Computed values

Q: What does r2SCAN+D3(BJ) give for an isolated sheet of orthorhombic Sb2Se3 (antimony(III) selenide) (space group Pnma) (N = 2 layers)?
A: The IP is 5.1 eV.
As measured, Sb2Se3 (orthorhombic, Pbnm setting, Pnma) has an ionisation energy of 5.13 eV ((100) face, XPS valence band edge and secondary electron cut-off).

Q: What does TPSS give for the (100) surface of ZnCl2 (space group Pna21) (12.8 Å film)?
A: The IP is 7.2 eV.

Task: estimate the PBEsol result for the (11-20) surface of Al2AsBi (space group R3m) (8.5 Å film).
Answer: IP 4.7 eV

Task: estimate the LDA result for a sheet of bismuthinite (Bi2S3) (space group Pnma) (1 layer).
Answer: IP 6.3 eV

Q: What does PBEsol give for the (110) surface of zinc-blende ZnS (space group F-43m) (7.6 Å film)?
A: The IP is 6.1 eV.
As measured, the (110) surface of ZnS (F-43m) has an ionisation energy of 7.5 eV ((110) face, photoemission).

Q: What does LDA give for a (10-10) film of GaAs (about 10 Å thick, with N for the outermost As)?
A: The IP is 5.1 eV.

Q: What does rev-vdW-DF2 give for an isolated sheet of monoclinic ordered W0.5Mo0.5Se2 (space group Cm) (1-layer-thick film)?
A: The IP is 5.4 eV.

Q: What does PBE give for the (110) face of chalcopyrite zinc germanium diphosphide (9.7 Å thin film)?
A: The IP is 5.3 eV.

Task: estimate the PBE result for the (11-20) surface of wurtzite CdTe (space group P63mc) (11.7 Å film).
Answer: IP 5.4 eV
In experiments on CdTe (F-43m), the ionisation energy is 5.9 eV (photoemission threshold).

Q: What does HSE06@PBE give for a sheet of InGaSe2 (space group P-3m1) (3 layers) (remark: doubtful)?
A: The IP is 5.9 eV.

Task: estimate the RPBE result for an isolated sheet of 2H-lead diiodide (space group P-3m1) (N = 2 layers).
Answer: IP 6.2 eV

Task: estimate the r2SCAN result for an isolated sheet of monoclinic PtSSe (space group P21/m) (N = 2 layers).
Answer: IP 5.6 eV

Q: What does PBEsol give for the (11-20) face of trigonal Ga2NAs (space group P3m1) (3.6 Å thin film)?
A: The IP is 5.3 eV.

Q: What does LDA give for the (010) face of monoclinic TaNbO5 (space group P21/m) (3.9 Å thin film)?
A: The IP is 6.9 eV.

Task: estimate the LAK result for the (11-20) surface of MgCd3ZnTe5 (space group R3m) (4.5 Å film).
Answer: IP 5.6 eV

Task: estimate the PBEsol result for the (110) face of zinc-blende cadmium monoxide (9.0 Å thin film).
Answer: IP 5.8 eV

Task: estimate the PBEsol result for a (100) film of KMgBi (about 7 Å thick (on the ordered crystal's own axes), with In for the outermost K).
Answer: IP 4.5 eV

Task: estimate the PBEsol result for the (11-20) face of trigonal ordered HgS0.5Te0.5 (space group P3m1) (6.6 Å thin film).
Answer: IP 5.4 eV

Task: estimate the HSEsol result for the (11-20) face of 2H-silver cobaltite (space group P63/mmc) (4.3 Å thin film).
Answer: IP 5.7 eV

Task: estimate the revTPSS result for the (110) face of tetragonal YScInN3 (space group I4mm) (9.5 Å thin film).
Answer: IP 3.7 eV

Task: estimate the PBE result for the (100) face of orthorhombic InAl2P2As (space group Imm2) (4.0 Å thin film).
Answer: IP 5.9 eV

Q: What does PBEsol+D3 give for the (001) face of rutile-type silicon(IV) oxide (6.7 Å thin film)?
A: The IP is 6.7 eV.
As measured, SiO2 (amorphous) has an ionisation energy of 9.4 eV.

Task: estimate the PBE result for the (11-20) face of rhombohedral ordered Mg0.5Hg0.25Zn0.25Te (space group R3m) (9.1 Å thin film).
Answer: IP 5.4 eV

Q: What does optB86b-vdW give for an isolated sheet of orthorhombic AgNO2 (silver(I) nitrite) (space group Imm2) (N = 3 layers)?
A: The IP is 6.6 eV.

Q: What does LAK give for the (110) face of zinc-blende Si0.5Sn0.5 (H-passivated thin film, t = 8.5 Å)?
A: The IP is 4.8 eV.

Task: estimate the HSE06 result for the (11-20) face of trigonal InScO3 (space group P3m1) (6.7 Å thin film).
Answer: IP 6.1 eV

Q: What does B3LYP give for the (100) face of tetragonal ordered SrZr0.5Ti0.5O3 (space group I4/m) (8.4 Å thin film)?
A: The IP is 7.1 eV.

Q: What does HSE06@PBE give for the (010) face of monoclinic ordered GeSe0.5Te0.5 (space group Cm) (12.1 Å thin film)?
A: The IP is 5.1 eV.

Q: What does optB88-vdW give for the (010) face of orthorhombic Lu2In3N5 (space group Immm) (9.5 Å thin film)?
A: The IP is 4.1 eV.

Task: estimate the PBE result for the (110) face of tetragonal SiTe2 (silicon ditelluride) (space group I-42d) (11.1 Å thin film).
Answer: IP 5.4 eV

Q: What does PBE give for a (111) slab of Cs2GeCl6 (caesium hexachlorogermanate) (~11 Å thick)?
A: The IP is 6.5 eV.

Q: What does HSE06@PBE give for the (001) face of orthorhombic HfO2 (hafnium dioxide) (space group Pbca) (15.1 Å thin film)?
A: The IP is 8.4 eV.